LuTaO4 [P-4m2] was studied in DFT (PBE), where its atomic volume equals 11 Å³/atom. Measurements on LuTaO4 (P2/c) find a volume of 11.92 Å³/atom (diffraction).